- CuSc2O4 (space group P-1, No. 2): r2SCAN volume 12 Å³ per atom
- NaPdZn (space group Pnma, No. 62): r2SCAN volume 19 Å³ per atom
- Cu5Te2F (space group P1): r²SCAN+rVV10 volume 17 Å³ per atom
- Fe3CrO6 (space group Cm): r²SCAN+U volume 11 Å³ per atom
- Cu3InAlBi3 (space group P-1): r²SCAN+rVV10 volume 24 Å³ per atom
- SrCu3SbO5 (space group C2/c): r2SCAN volume 15 Å³ per atom
- NiAuTe (space group Cm, No. 8): r²SCAN+rVV10 volume 19 Å³ per atom
- Zn2OSe (space group P21): r²SCAN+rVV10 volume 17 Å³ per atom
- Ni3P4 (space group Pmn21), no spin: r²SCAN+rVV10 volume 13 Å³ per atom
- Bi (space group I4_1/amd, No. 141): PBEsol volume 32 Å³ per atom; vs experimental value: Bi (R-3m): volume 35.07 Å³/atom (78 K, diffraction)
- Al6Ge (space group Amm2, No. 38): r2SCAN volume 17 Å³ per atom
- GdTaO4 (space group P2_1/c, No. 14): r2SCAN volume 13 Å³ per atom; vs experimental value: GdTaO4 (P2/c): volume 12.61 Å³/atom (diffraction)
- RbBaLuTeO6 (space group F-43m, No. 216): r2SCAN volume 14 Å³ per atom
- GeW2O7 (space group P2_1/c, No. 14): r²SCAN+U+rVV10 volume 11 Å³ per atom
- Cu2WO6 (space group Fddd, No. 70): r2SCAN volume 12 Å³ per atom
- ZrV2O4 (space group P4_122, No. 91): r²SCAN+U volume 12 Å³ per atom